Crystal  Symmetry  Case  Functional  Remark  Result  measured
MoWN2  Pmm2, orthorhombic  (100) in-plane biaxial strain of -3%, no out-of-plane cell relaxation  MACE-MPA-0 (machine-learned potential)  -  E(ε) − E(0) 65.29 meV per atom; average in-plane stress (tensile positive) -38.98 GPa  -
Sc2TaBiN4  P-6m2  -1.5% uniaxial strain along [1-100]  GGA-PBE  -  mean transverse strain ε_trans 0.388 %  -
bismuth orthoniobate (BiNbO4)  Cmmm, orthorhombic  -  GW (G0W0@PBE)  -  computed minimum direct band gap 2.082 eV  BiNbO4 (P-1): optical gap = 3.36 eV (at an unstated temperature, by diffuse reflectance, on a polycrystal)
Ni4PtFe  P3m1, trigonal  (0001) in-plane biaxial strain of +1%, no out-of-plane cell relaxation  PET-OMat-S (machine-learned potential)  -  E(ε) − E(0) 3.504 meV per atom; average in-plane stress (tensile positive) 4.554 GPa  -
MgCd2ZnTe4  I-4  -1% biaxial strain in the (001) plane  PET-OMat-S (machine-learned potential)  -  E(ε) − E(0) 0.911 meV per atom; average in-plane stress (tensile positive) -0.427 GPa  -
V3GeTe5Se  Fmm2  -  GGA-PBE  -  electron band mass 0.50 m_0  -
TiZrSi2  Pmmm, orthorhombic  -  GGA-PBEsol  -  formation energy -0.6 eV per atom  -
cubic PbTiO3  Pm-3m  -  GGA-PBE  -  bulk modulus 174 GPa  PbTiO3 (tetragonal perovskite, P4mm): bulk modulus = 88 GPa (single crystal, Brillouin light scattering)
CdMg  Pm-3m, cubic  -  AM05  doubtful  average Fermi velocity 12.43 10⁵ m/s  -
wurtzite cadmium monosulfide  P6_3mc, hexagonal  -  MACE-MPA-0 (machine-learned potential)  without LO-TO splitting  highest Γ-point phonon frequency 274 1/cm  CdS (F-43m): highest zone-centre phonon = 246 cm⁻¹ (film, 4.1 nm, 100 K, in situ resonant Raman)
BeCd3Se4  Cmmm, orthorhombic  -  GGA-PBEsol  -  density 6.544 g/cc; average distance from each atom to its closest neighbor 2.557 Å; length of lattice vector a 7.794 Å; b-axis length 11.00 Å; c 3.918 Å; mean distance between the beryllium site and the 2 closest atoms 2.250 Å  -
SiZr2GeO8  Pmm2, orthorhombic  external pressure of 1 GPa  HSE06@PBE  -  computed band gap E_g 3.1 eV  -